Calculated properties

Nb5P3N (#193); r2SCAN meta-GGA; density 7.48 g/cm³; energy above competing phases 167 meV/atom; cohesive energy 6.17 eV/atom; states at Fermi level 0.45 per eV per atom
Ti2FeRuB2 (Pmn21); DFT (PBEsol); formation energy -0.66 eV per atom
Cs2CdGeBr6 (#99); r2SCAN meta-GGA; net magnetic moment 0.00 μB per atom
Sr3Sm2Zr4F28 (#8); PBE0; density 3.20 g/cm³; energy above competing phases 27 meV/atom
Na3Mg4Zn6 (#191); r2SCAN meta-GGA; formation energy -0.02 eV per atom
CoNi3Al2 (P-3m1); r2SCAN meta-GGA; largest atomic moment 1.36 μB; magnetisation 0.00 T; size of the spin polarisation at Fermi level 0.0 %; lead of parallel spins over the best other order -20 meV per magnetic atom
PaON (#216); r2SCAN+rVV10; net magnetic moment 0.00 μB per atom
dipotassium hexafluorostannate (#225); r2SCAN+U; density 3.45 g/cm³
Na2MnB2O5 (Aea2); DFT (PBE); net magnetic moment 0.00 μB per atom
ZrIrGe (#62); r2SCAN meta-GGA; shear modulus 96.9 GPa; Young's modulus 250 GPa
MoOF (Pmn21); r2SCAN+U; calculated least direct gap 3.01 eV
Ni2B (I4/mcm); r2SCAN meta-GGA; shear modulus 113.6 GPa; Young's modulus 300 GPa
W2Re3Be (#194); r2SCAN meta-GGA; volume 14.4 Å³ per atom
CsCeCuS3 (Cmcm); r2SCAN+rVV10; energy to give off solid S 1.24 eV per S atom; mass that the first step gives off as S 7.4 %
Ni6Al2B (Fm-3m); r2SCAN meta-GGA; density 7.24 g/cm³; energy above competing phases 13 meV/atom; cohesive energy 5.04 eV/atom; states at Fermi level 0.53 per eV per atom
ThOF2 (Pm); r2SCAN meta-GGA; formation energy -4.28 eV per atom [measured: ThOF2 (phase not stated): formation enthalpy = -4.35 eV/atom (298 K)]
VOCl (Pmmn); r2SCAN+U; net magnetic moment 0.00 μB per atom
elpasolite Cs2KYF6; r2SCAN0; volume 20.8 Å³ per atom [measured: volume = 21.06 Å³/atom (diffraction)]
YbLu2ScO6 (#146); r2SCAN meta-GGA; formation energy -3.71 eV per atom
Sr2(SeO3)(SeO4) (P21); r2SCAN meta-GGA; density 4.38 g/cm³; energy above competing phases 17 meV/atom; cohesive energy 4.52 eV/atom
Re3Se4Cl (#2); DFT (PBE); density 7.51 g/cm³; energy above competing phases -50 meV/atom; cohesive energy 4.93 eV/atom
SrPrCrO4 (I4mm); r2SCAN+U; formation energy -3.13 eV per atom
Fe4VO8 (#12); r2SCAN+U; largest atomic moment 3.92 μB; magnetisation 0.08 T; lead of parallel spins over the best other order -202 meV per magnetic atom
VAu3 (#221); r2SCAN meta-GGA; net magnetic moment 0.00 μB per atom